Simulation summary

Compound; Symmetry; measured; Functional; Remark; Result
C13H8ClCuN5O; P21/m, #11; -; r2SCAN+rVV10; -; cell volume per atom 10 Å^3/atom
Co3P4O14; P-1, #2; -; r2SCAN+U; -; "average Bader volume of Co 9.6 Å^3; average Bader volume of P 2.8 Å^3; average Bader volume of O 15.1 Å^3"
ZnIr4Sr2Sb3; P-4m2, #115; -; DFT-r2SCAN; -; "magnitude of the Zn quadrupole coupling constant 3.69 MHz; Zn NQR frequency ν_NQR (highest line) 1.11 MHz"
ThGeO4 (thorium germanate); I41/a, #88; ThGeO4 (I41/amd): refractive index = 1.954 (at 589 nm, along c, polarizing microscope); r2SCAN shifted to the HSE06 gap; -; "long-wavelength refractive index 1.94; electronic dielectric constant 3.78; n(589 nm) 1.97; static electronic birefringence 0.000; Δn at 589 nm 0.001; Abbe number 51"
Cs2AgAlAs2; Ibam; -; r2SCAN+rVV10 shifted to the HSE06 gap; -; "refractive index n along [100] at λ = 589 nm 3.53; refractive index along the b axis at 589 nm 3.02; nc(589 nm) 3.55"
CuTiB; Cmcm, #63; -; DFT-r2SCAN; metallic, and in good metals electrons carry most of the heat; "K/μ 1.39; compressional wave velocity 7.78 km/s; transverse elastic wave velocity vt 4.71 km/s; mean sound velocity vm 5.21 km/s; θD 701 K; κ_min 2.0 W m-1 K-1"
Pb2RbCsAs2; P3m1, #156; -; r2SCAN+rVV10; -; cell volume per atom 36 Å^3/atom
PtNdSi; I41md, #109; -; DFT-r2SCAN; -; density of states at the Fermi level 0.66 per eV per atom
YbSi2O2N2; P1, #1; -; DFT-HSE06; -; "computed minimum direct energy gap 2.29 eV; computed SOC-corrected band gap 1.68 eV; computed direct gap Eg,dir with spin-orbit coupling included 1.68 eV"
SiSeS; P21/c, #14; -; r2SCAN+rVV10; -; me* 0.85 mₑ
AgLuCsSe3; Cmcm, #63; -; r2SCAN+rVV10; -; formation energy -1.3 eV per atom
ZnNi2CoSc4; R-3m, #166; -; DFT-r2SCAN; -; "Sc 3d partial density of states at the Fermi level per eV per Sc atom 0.51; Co 3d partial density of states at the Fermi level per eV per Co atom 0.32; Ni 3d partial density of states at the Fermi level per eV per Ni atom 0.42; Zn 3d partial density of states at the Fermi level per eV per Zn atom 0.013"
UCeNa2Se4; P2/m, #10; -; r2SCAN+rVV10; -; formation energy -1.8 eV per atom
La5Sn; Cmmm; -; DFT-r2SCAN; metallic, and in good metals electrons carry most of the heat; "K/μ 1.80; compressional wave velocity 2.97 km/s; transverse elastic wave velocity vt 1.68 km/s; mean sound velocity vm 1.86 km/s; θD 171 K; κ_min 0.33 W m-1 K-1"
CoTiTeO6; P-31c; -; r2SCAN+U; -; "minimum tellurium–oxygen bond distance d_min 1.93 Å; minimum titanium–oxygen bond distance d_min 1.97 Å; minimum cobalt–oxygen bond distance d_min 2.16 Å"
Cr2ErSi2; I4/mmm, #139; -; DFT-r2SCAN; -; "small-sphere absorption in water over the 400–700 nm range 12 μm²/μm³; small-sphere absorption in water over the 700–1350 nm range 4.9 μm²/μm³"
Pd6Ge2Si; P-62m, #189; -; DFT-r2SCAN; -; "plasma frequency 4.65 eV; √⟨v_F²⟩ 7.62 ×10⁵ m/s; interconnect figure of merit ρλ 17.8 ×10⁻¹⁶ Ω m²; minimum plasma frequency 4.45 eV; maximum plasma energy ħω_p 5.03 eV; ρλ product along the best axis 14.8 ×10⁻¹⁶ Ω m²"
Pt3Sc2Sr; P4/mmm, #123; -; DFT-r2SCAN; -; density of states at the Fermi level 0.53 per eV per atom
Hf6RuIr5; P2/m; -; DFT-r2SCAN; -; "plasma frequency 3.75 eV; √⟨v_F²⟩ 4.26 ×10⁵ m/s; interconnect figure of merit ρλ 16.5 ×10⁻¹⁶ Ω m²; minimum plasma frequency 3.13 eV; maximum plasma energy ħω_p 4.45 eV; ρλ product along the best axis 11.6 ×10⁻¹⁶ Ω m²"
Sc2Co2Ca5O12; C2, #5; -; DFT-HSE06; -; computed minimum direct energy gap 3.14 eV
KRbTeSe4; Cm, #8; -; r2SCAN+rVV10; -; cell volume per atom 31 Å^3/atom
thiospinel MnCo2S4; -; -; DFT-r2SCAN; -; "electron DOS mass mde 4.0 mₑ; 300 K effective density of conduction-band states NC 2e+20 per cm³; energy separation to the next conduction band of the same spin 0.01 eV; hole eff. mass 4.2 mₑ; density-of-states mass md* for holes 24 mₑ; effective DOS Nv (T = 300 K) 3e+21 per cm³"
YTaCo4B4; P4/mmm; -; DFT-r2SCAN; -; "spectral reflectance R(λ) at 450 nm 48 %; spectral reflectance R(λ) at 550 nm 51 %; spectral reflectance R(λ) at 633 nm 55 %; spectral reflectance R(λ) at 650 nm 55 %"
NpPtK2O6; I4/mmm, #139; -; DFT-HSE06; -; computed energy gap 0.2 eV
Li2FeC2O6; P21/c, #14; -; r2SCAN+U shifted to the HSE06 gap; -; "principal refractive index at 589 nm (axis inclined 33° to c) 1.51; refractive index along the b axis at 589 nm 1.55; refractive index at 589 nm for light polarized at 11° to a 1.61"
Ba3SiS5; I4/mcm, #140; -; r2SCAN+rVV10; -; "electron DOS mass mde 1.3 mₑ; 300 K effective density of conduction-band states NC 3.5e+19 per cm³; energy separation to the next conduction band 0.36 eV; hole eff. mass 0.75 mₑ; density-of-states mass md* for holes 0.82 mₑ; effective DOS Nv (T = 300 K) 1.9e+19 per cm³"
Mn2LiRb3Br9; P-3m1, #164; -; r2SCAN+U+rVV10; -; formation energy -1.5 eV per atom
PdIr3Si4; Pm, #6; -; DFT-r2SCAN; -; average interband contribution to Im(ε) in the 800–2500 nm range 8.4
AgTaP2O8; C2/m, #12; -; DFT-r2SCAN; -; "mh at 2° to the (001) plane normal 6.7 mₑ; m* of holes at 2° from the a-axis 11 mₑ; mh* (∥ b) 19 mₑ"
InSr3Ba12; P4/mmm, #123; -; DFT-r2SCAN; -; "Ba 5d partial density of states at the Fermi level per eV per Ba atom 0.51; Sr 4d partial density of states at the Fermi level per eV per Sr atom 0.28; In 5s partial density of states at the Fermi level per eV per In atom 0.015; In 5p partial density of states at the Fermi level per eV per In atom 0.64"
HoNa2IO6; P21/c, #14; -; DFT-HSE06; 4f levels left out; "computed minimum direct energy gap 4.67 eV; computed SOC-corrected band gap 4.66 eV; computed direct gap Eg,dir with spin-orbit coupling included 4.67 eV"
GaZr3C; Cmcm, #63; -; DFT-r2SCAN; -; "minimum zirconium–carbon bond distance d_min 2.30 Å; minimum zirconium–gallium bond distance d_min 2.85 Å"